Simulation summary

compound  symmetry  system  method  remark  result  experimental value
InSbS3  Cmc21  with the lattice vectors of InAsS3  r2SCAN+D3(BJ)  -  computed minimum vertical band gap 1.472 eV  -
cubic perovskite barium zirconate  -  shear strain of +4.5% between the [110] and [001] directions  HISS+SOC  -  computed minimum vertical band gap 5.490 eV  unstrained BaZrO3 (cubic perovskite, Pm-3m): smallest direct gap 4.86 eV (UV-visible transmittance)
wurtzite beryllium sulfide  -  3 GPa  LDA  -  computed minimum vertical band gap 5.001 eV  -
BeSe  P4/nmm  -1% uniaxial strain along [100]  HISS  -  computed minimum vertical band gap 3.885 eV  unstrained BeSe (zincblende, F-43m): smallest direct gap 5.5 eV (direct gap at zone centre)
In2GaAsPSb  Cm  +2.25% shear strain between [100] and [010]  mBJ  -  computed minimum vertical band gap 0.518 eV  -
NbLaCa2O6  R3  8 GPa  optB88-vdW  -  computed minimum vertical band gap 3.840 eV  -
BeSO4  I-4  -  PBEsol  -  computed minimum vertical band gap 7.189 eV  -
YVO4  I41/amd  +1.5% uniaxial strain along [001]  mBJ  -  computed minimum vertical band gap 3.770 eV  unstrained YVO4 (I41/amd): band gap 3.8 eV
orthorhombic AgCNS  -  (001) in-plane biaxial strain of -2%  HSE06  -  computed minimum vertical band gap 3.475 eV  -
Sr3PCl3  Pm-3m  -  HSE06  -  computed minimum vertical band gap 2.472 eV  -
PbSnAu2Cu2O4  C2  -  HISS+SOC  -  computed minimum vertical band gap 2.076 eV; orientationally averaged effective hole mass (harmonic average) 0.638 mₑ  -
ordered Sc0.75Al0.25N  Pm-3m  10 GPa  GW (G0W0 from HSE06)  -  computed minimum vertical band gap 1.685 eV  -
CdAu2GeS3Se  Cm  -  LC-ωPBE  -  computed minimum vertical band gap 6.012 eV  -
BTe  Fmm2  -  r2SCANh  -  computed minimum vertical band gap 3.262 eV  -
Ba2SeF2  I4/mmm  -  PBEsol  -  computed minimum vertical band gap 2.791 eV  -
LuBa2PO6  Fm-3m  (001) in-plane biaxial strain of +1.6%  PBEsol  -  computed minimum vertical band gap 4.251 eV  -
ordered Cd0.25Hg0.75Se  I-42m  -  r2SCANh+SOC  doubtful: the k-mesh, or the interpolation on it, may be too coarse  computed minimum vertical band gap 0.187 eV  -
platinum ditelluride (PtTe2)  Fd-3m  -  HSE12  -  computed minimum vertical band gap 1.127 eV  PtTe2 (1T monolayer, P-3m1): band gap 0.51 eV (monolayer, film, scanning tunneling spectroscopy)
AlB3N4  Pm  uniaxially strained by -1.5% along [001], zero transverse strain  DD-PBE0  -  computed minimum vertical band gap 5.195 eV  -
Ga2ZnSiN4  I-42m  with the lattice vectors of ZnGa2GeN4  DD-r2SCANH+SOC  -  computed minimum vertical band gap 4.113 eV  -
barium tungstate (BaWO4)  I41/amd  -  RS-DDH  -  computed minimum vertical band gap 7.664 eV  -
Ga2Sc2LaN5  R-3m  with the lattice vectors of YSc2Ga2N5  GW (G0W0 from r2SCAN)  -  computed minimum vertical band gap 0.960 eV  -
BeZnTe2  P-4m2  -1.6% uniaxial strain along [110]  HSE12s  -  computed minimum vertical band gap 2.757 eV  -
Bi2BaO4  C2/m  (100) in-plane biaxial strain of +2.4%  HSE06+D3(BJ)  -  computed minimum vertical band gap 3.665 eV; E_strain 5.397 meV per atom; mean in-plane stress (negative in compression) 1.895 GPa  -